[r2SCAN meta-GGA] tin ruthenium fluoride (SnRuF8) [P4/mmm]: energy of formation = -2.24 eV per atom
[r2SCAN+U+rVV10] Cs3FeCl4F2 [P4/mmm]: energy of formation = -2.21 eV per atom
[r2SCAN meta-GGA] tantalum beryllium boride (Ta3BeB5) [P-62m]: energy of formation = -0.72 eV per atom
[DFT (PBE)] TaPtSi [Pnma]: energy of formation = -0.71 eV per atom
[r2SCAN meta-GGA] lanthanum nickel carbide (LaNiC2) [Cmcm]: energy of formation = -0.34 eV per atom
[PBE+U] iron fluoride (FeF3) [Immm]: energy of formation = -2.38 eV per atom [experiment: FeF3 (R-3c): formation enthalpy = -1020 kJ/mol, or -2.63 eV/atom]
[r2SCAN meta-GGA] Ti2Ga2Al3Ge [P4mm]: energy of formation = -0.39 eV per atom
[r2SCAN+rVV10] Th3C2S2 [R-3m]: energy of formation = -1.05 eV per atom
[r2SCAN+rVV10] ZnInGaS4 [R3m]: energy of formation = -0.78 eV per atom
[DFT (PBE)] thallium aluminum fluoride (Tl3AlF6) [P-3m1]: energy of formation = -2.50 eV per atom
[DFT (PBEsol)] sodium yttrium copper germanide (NaY2CuGe2) [Pmc21]: energy of formation = -0.53 eV per atom
[r2SCAN+U] lithium manganese oxide (LiMn2O4) [Pm]: energy of formation = -2.03 eV per atom [experiment: LiMn2O4 (Fd-3m): formation enthalpy = -1381 kJ/mol (298 K)]